Computed values

Formula & Space group & System & Functional & Remark & Result & experiment \\
\hline
SrAlSiH & P3m1 & (11-20) surface, 8.4 Å film & r2SCAN+D3(BJ) & - & electron affinity 3.3 eV & - \\
CsRbAg₂S₆ & C2 & - & r²SCAN & - & mean electron effective mass 0.51 m_e & - \\
TiCoPdGa & I-4m2 & neutral Co-on-Pd antisite, 32-atom cell & HSEsol & doubtful: the average over energy may be far from the value at the Fermi level itself, and can even change the other way & density of states within about 0.4 eV of the Fermi level 0.219 states/eV per atom & - \\
Cr₃Fe (0001) surface & R3̄m & 4.8 Å film & r²SCAN & doubtful & work function 3.7 eV & - \\
MnFe3Co & Imm2 & - & LDA & doubtful: it includes the strain energy of another functional's geometry & formation energy 0.0 eV/atom & - \\
MgSnFeF6 & C2 & neutral F vacancy (site 1 of 3), 27-atom cell & r²SCAN & - & mean outward shift of the defect site's first shell of neighbours -0.014 Å; largest shift of a host atom 0.617 Å & - \\
MnFe₂Ga & Fm3̄m & - & PBEsol & not the ground state & net magnetic moment 0.5 μB/atom & - \\
Ga₆P₅As (101̄0) surface & P31m & 11.6 Å film & GLLB-SC & - & calculated smallest direct gap 2.697 eV & - \\
indium monoselenide & Cm & - & HSE06+D3(BJ) & - & calculated band gap 1.2 eV & InSe (γ, R3m): band gap = 1.25 eV (single crystal, 298 K, PL peak energy, exfoliated multilayer flake about 20 nm thick, photoluminescence) \\
Cs2InCrI5Cl & I4mm & - & LDA & not the ground state & net magnetic moment 0.3 μB/atom & - \\
Sr2Zn2Sb2O & P63/mmc & neutral O vacancy, 42-atom cell & r²SCAN & - & largest shift of a host atom 0.611 Å & - \\
Au₂Ag₇ & P3̄1m & - & r²SCAN & - & volume 17 Å³/atom & - \\
copper(I) tetraiodomercurate(II) & P4̄2m & neutral missing I atom (v_I), 28-atom cell & GAM & - & calculated widest gap near the Fermi level 0.872 eV; calculated gap between filled and empty levels 0.000 eV & Cu2HgI4 (I-42m): band gap = 1.96 eV (film, optical measurement) \\
brookite (titanium dioxide) & - & - & SCAN & - & calculated smallest direct gap 2.688 eV & band gap = 3.26 eV (brookite) \\
Rb₄CuSi₂O₇ & P1̄ & - & r²SCAN & - & lattice constant a 6.279 Å; lattice constant b 7.132 Å; lattice constant c 7.157 Å & - \\
CeTi2O6 & P-31m & (11-20) surface, 10.1 Å film & r²SCAN & - & surface energy 1.1 J/m2 & - \\